Calculated properties

* KVO₃·H₂O in #33, compare: mixture: GGA-PBEsol PBEsol equilibrium volume 12.42 Å3/atom, E_f (PBEsol) -1.891 eV/atom
* Cu₂ScGeSi in #129, compare: mixture: GGA-PBEsol PBEsol equilibrium volume 14.77 Å3/atom, E_f (PBEsol) -0.493 eV/atom
* Th₂N₂Te in #164, compare: structure: GGA-PBEsol PBEsol equilibrium volume 21.28 Å3/atom, E_f (PBEsol) -1.794 eV/atom; vs experiment: Th2N2Te (I4/mmm): volume 21.81 Å³/atom (diffraction)
* FeZrAs in #189, compare: mixture: GGA-PBEsol PBEsol equilibrium volume 15.08 Å3/atom, E_f (PBEsol) -0.816 eV/atom, largest magnetic moment on any atom in GGA-PBEsol 1.60 Bohr magnetons
* BaScCu8 in R3m, compare: mixture: GGA-PBEsol PBEsol equilibrium volume 17.18 Å3/atom, E_f (PBEsol) 0.000 eV/atom